{"formula": "LaAg2BiS4", "sg": "P2/m", "xc": "r²SCAN", "volume per atom [Å³ per atom]": 22.9}
{"formula": "CaLa2Cr2Ti2O12", "sg": "C2", "xc": "r²SCAN+U", "elastic stiffness C11 [GPa]": 333, "elastic stiffness C12 [GPa]": 115, "elastic stiffness C13 [GPa]": 107, "elastic stiffness C22 [GPa]": 311, "elastic stiffness C23 [GPa]": 144, "elastic stiffness C33 [GPa]": 331}
{"formula": "Ac4Ir2Se", "sg": "R-3m", "xc": "r²SCAN+rVV10", "imaginary part of the interband dielectric function at 3 eV": 11, "imaginary part of the interband dielectric function at 5 eV": 5.1}
{"formula": "C15H13ClN2O2", "sg": "P-1", "xc": "r²SCAN+rVV10", "c-axis hole mass m_h,c [m_e]": 2.3, "hole effective mass at 16° from [110] [m_e]": 7.9}
{"formula": "La2Mn3Sn5", "sg": "Ibam", "xc": "r²SCAN", "volume per atom [Å³ per atom]": 24.3}
{"formula": "Na4CoO3", "sg": "Cc", "xc": "r²SCAN+U", "energy above the convex hull [meV per atom]": 0.0, "ρ [g/cm³]": 2.85}
{"formula": "RhSnS4", "sg": "C2/m", "xc": "r²SCAN+rVV10", "mean Bader charge on rhodium atoms [e]": 0.63, "mean Bader charge on tin atoms [e]": 1.61, "mean Bader charge on sulfur atoms [e]": -0.56}
{"formula": "UGeTe4", "sg": "Cmc21", "xc": "r²SCAN+rVV10", "volume per atom [Å³ per atom]": 32.3}
{"formula": "Zr6RuBr15", "sg": "Im-3m", "xc": "r²SCAN+rVV10", "mean Bader charge on zirconium atoms [e]": 1.95, "mean Bader charge on ruthenium atoms [e]": -2.29, "mean Bader charge on bromine atoms [e]": -0.63}
{"formula": "RbAuS", "sg": "Cmcm", "xc": "r²SCAN+rVV10 shifted to the HSE06 gap", "refractive index at 589 nm for light polarized along a": 2.01, "refractive index for 589 nm light polarised parallel to the b-axis": 2.30, "refractive index along the c axis at 589 nm": 2.46}
{"formula": "chromium niobate", "sg": "C2/m", "xc": "r²SCAN+U", "calculated band gap [eV]": 2.97, "expt.": "CrNbO4 (alloy, P42/mnm): band gap 2.39 eV (UV-vis diffuse reflectance)"}
{"formula": "Rh5GeSi2", "sg": "Pbam", "xc": "r²SCAN", "silicon 3p occupation number per atom": 2.5, "occupied Si 3p band center relative to the Fermi level [eV]": -4.80}
{"formula": "ScSb3S6", "sg": "P21/m", "xc": "HSE06", "calculated band gap [eV]": 1.41}
{"formula": "Ti3Pd2Zn2", "sg": "R-3m", "xc": "r²SCAN", "worst-axis resistivity scaling figure of merit ρ_0 × λ [×10⁻¹⁶ Ω m²]": 24.3}
{"formula": "Au2InSnBi", "sg": "C2/m", "xc": "r²SCAN+rVV10", "real part of the dielectric function at 633 nm": -17, "Im(ε) at 633 nm": 25}
{"formula": "Zr6AlTe2", "sg": "P-62m", "xc": "r²SCAN", "tellurium 5p occupation number per atom": 4.2, "occupied Te 5p band center relative to the Fermi level [eV]": -5.32}